First-principles data

| compound | space group | system | lab value | method | remark | result |
|---|---|---|---|---|---|---|
| CdS | P63mc, #186 | keeping the CdSe lattice | unstrained CdS (wurtzite, P63mc): hole mass = 0.8 m_e | PBEsol | - | hole mass (harmonic mean over directions) 0.290 m_e |
| Pb2SnZrO6 | P4/mmm | - | - | LDA | doubtful | hole mass (harmonic mean over directions) 1.631 m_e |
| Ga2Al4PAs5 | P3m1, #156 | - | - | SCAN | - | hole mass (harmonic mean over directions) 0.241 m_e |
| In2GaAl2P5 | Cm, #8 | - | - | SCAN | - | hole mass (harmonic mean over directions) 0.278 m_e |
| SiO2 | P1, #1 | (001)-plane biaxial strain: +1% | - | LDA | - | hole mass (harmonic mean over directions) 4.583 m_e |
| SnGeO4 | P2/c, #13 | (001)-plane biaxial strain: +2% | - | WC | doubtful | hole mass (harmonic mean over directions) 3.123 m_e |
| Pb4Sn2Bi2O13 | Imm2, #44 | - | - | PBE | - | hole mass (harmonic mean over directions) 1.638 m_e |
| CuAu-ordered Ga2PAs | P-4m2 | - | - | PBE | - | hole mass (harmonic mean over directions) 0.151 m_e |
| Hf3TiS8 | P2/m, #10 | keeping the Hf3ZrS8 lattice | - | WC | - | hole mass (harmonic mean over directions) 0.665 m_e |
| 3R-WS2 | R3m, #160 | (0001)-plane biaxial strain: -3.6%, cell clamped out of plane | WS2 (single layer, P63/mmc): hole mass = 0.4 m_e (monolayer, film, 110 K, ARPES) | MS2 | - | hole mass (harmonic mean over directions) 0.740 m_e |
| GaAlN2 | P3m1 | -1% biaxial strain in the (0001) plane | - | PBE | - | hole mass (harmonic mean over directions) 0.585 m_e; energy relative to the unstrained cell 2.595 meV/atom; mean in-plane stress, positive in tension -4.357 GPa |
| In8GeSiO16 | P-1 | at 6 GPa | - | TPSS | doubtful | hole mass (harmonic mean over directions) 5.190 m_e |
| rock-salt RbBr | Fm-3m | +3% biaxial strain in the (110) plane, other dimensions held | - | PBEsol | - | hole mass (harmonic mean over directions) 1.510 m_e; energy relative to the unstrained cell 4.127 meV/atom; mean in-plane stress, positive in tension 0.865 GPa |
| Ba2LaNbO6 | C2/m, #12 | (010)-plane biaxial strain: +1.5% | - | AM05 | doubtful | hole mass (harmonic mean over directions) 2.291 m_e |
| NaMnAs | P4/nmm, #129 | (110)-plane biaxial strain: +2.4%, cell clamped out of plane | - | LDA | doubtful: the gap is so narrow that the bands may be inverted | hole mass (harmonic mean over directions) 0.361 m_e |
| Ag2GaAlS4 | Aem2, #39 | - | - | LDA | doubtful: the gap is so narrow that the bands may be inverted | hole mass (harmonic mean over directions) 0.839 m_e |
| K2ZnO2 | Immm | - | - | PBE | doubtful | hole mass (harmonic mean over directions) 1.795 m_e |
| AlInGa2O6 | P-3m1, #164 | - | - | r²SCAN | - | hole mass (harmonic mean over directions) 1.749 m_e; shear modulus (Hill average) 80.59 GPa; Young's modulus (Hill average) 214.3 GPa; elastic constant C11 315.3 GPa; elastic constant C12 205.9 GPa |
| Li2La2Si3O10 | I4/mmm, #139 | - | - | PBEsol | - | hole mass (harmonic mean over directions) 1.285 m_e |
| Sr2ZrSnO6 | I4/m, #87 | (001)-plane biaxial strain: +1.5% | - | r²SCAN | doubtful | hole mass (harmonic mean over directions) 2.117 m_e |
| K3TeF | Pm-3m, #221 | (001)-plane biaxial strain: +2.4% | - | PBEsol | - | hole mass (harmonic mean over directions) 0.650 m_e; energy relative to the unstrained cell 4.445 meV/atom; mean in-plane stress, positive in tension 1.086 GPa |
| tetragonal BaO2 | I4/mmm, #139 | - | - | PBEsol | - | hole mass (harmonic mean over directions) 2.833 m_e |
| Mg4Ta2S9 | P-3c1 | - | - | PBEsol | - | hole mass (harmonic mean over directions) 0.547 m_e; shear modulus (Hill average) 16.92 GPa; Young's modulus (Hill average) 47.20 GPa; elastic constant C11 116.0 GPa; elastic constant C12 59.04 GPa |
| CdZnSSe | P3m1, #156 | - | - | PBE+D3(BJ) | - | hole mass (harmonic mean over directions) 0.321 m_e |
| Li2BiSbO6 | R3 | - | - | LDA | - | hole mass (harmonic mean over directions) 3.266 m_e |
| RbPbI2Br | Pmmm, #47 | at p = 3 GPa | - | optB88-vdW | - | hole mass (harmonic mean over directions) 0.307 m_e |
| InSi2VO8 | I-4m2, #119 | - | - | PBE | - | hole mass (harmonic mean over directions) 2.292 m_e |
| In3AlN4 | Cm, #8 | (001)-plane biaxial strain: +1.5%, cell clamped out of plane | - | RPBE | doubtful: the gap is so narrow that the bands may be inverted | hole mass (harmonic mean over directions) 0.139 m_e |
| TiGeSiO6 | P2, #3 | -1.2% strain applied along the [001] axis | - | PBEsol | - | hole mass (harmonic mean over directions) 2.450 m_e; energy relative to the unstrained cell 0.605 meV/atom; uniaxial stress, positive in tension -0.864 GPa |
| Cd2SeTe | Cm, #8 | (001)-plane biaxial strain: +2% | - | PBEsol | - | hole mass (harmonic mean over directions) 0.136 m_e; energy relative to the unstrained cell 5.344 meV/atom; mean in-plane stress, positive in tension 1.479 GPa |
| PbO | Pmn21, #31 | - | - | rev-vdW-DF2 | doubtful | hole mass (harmonic mean over directions) 2.783 m_e |
| In2Al8P5Sb5 | Cm, #8 | +3% strain applied along the [010] axis | - | PBE | - | hole mass (harmonic mean over directions) 0.349 m_e; energy relative to the unstrained cell 6.108 meV/atom; uniaxial stress, positive in tension 2.466 GPa |